First-principles data

We ran DFT-PBE on anti-CdI2-type Ti2O ((0001) biaxial strain, ε = -4.5%) and found that its average volume per atom is 11.6 Å³ per atom. We ran DFT-PBEsol on Fe2ThH2 (P6/mmm, No. 191) and found that its average volume per atom is 11.1 Å³ per atom. When Zn2SrSb2 (P-3m1, No. 164) (at p = 4 GPa) is calculated with DFT-PBEsol, the average volume per atom is 24.6 Å³ per atom. When Zn2SrSb2 (P-3m1) at ambient pressure is measured, the volume is 27.06 Å³/atom (diffraction). When NbInS4 (R-3m, No. 166) is calculated with PET-OMat-S (machine-learned potential), the average volume per atom is 21.0 Å³ per atom. When Zr2Ca2SSe5 (Amm2, No. 38) is calculated with SevenNet-l3i5 (machine-learned potential), the average volume per atom is 28.3 Å³ per atom. When Zr4CN3 (Pm-3m) (-3% biaxial strain in the (001) plane) is calculated with PET-MAD-S 1.6 (machine-learned potential), the average volume per atom is 11.8 Å³ per atom. We ran DFT-PBEsol on ordered Hf0.5Ti0.5O2 (Pc, No. 7) and found that its average volume per atom is 11.4 Å³ per atom. We ran DFT-PBE on PbNi5Tb2 (Cmcm, No. 63) and found that its average volume per atom is 17.2 Å³ per atom.